| Formula | Space group | Method | Volume [Å^3/atom] | experimental value |
|---|---|---|---|---|
| TaSiO4 | I41/amd | r2SCAN | 10.6 | - |
| SnGaFe₆ | No. 225 | PBE | 13.0 | - |
| FeCaO₂ | No. 113 | r2SCAN+U | 12.8 | FeCaO2 (P4/mmm): volume 12.69 Å³/atom (diffraction) |
| Sr2NbMoO6 | I4/m | r2SCAN | 13.0 | - |
| BC₂N | No. 160 | r2SCAN | 5.8 | - |
| CuLuBaTeS₂ | No. 63 | HSE06 | 26.8 | - |
| NbNi₂Li₅O₈ | No. 3 | HSE06 | 8.8 | - |
| Pt₂Ni₂FeTh | No. 51 | r2SCAN | 16.0 | - |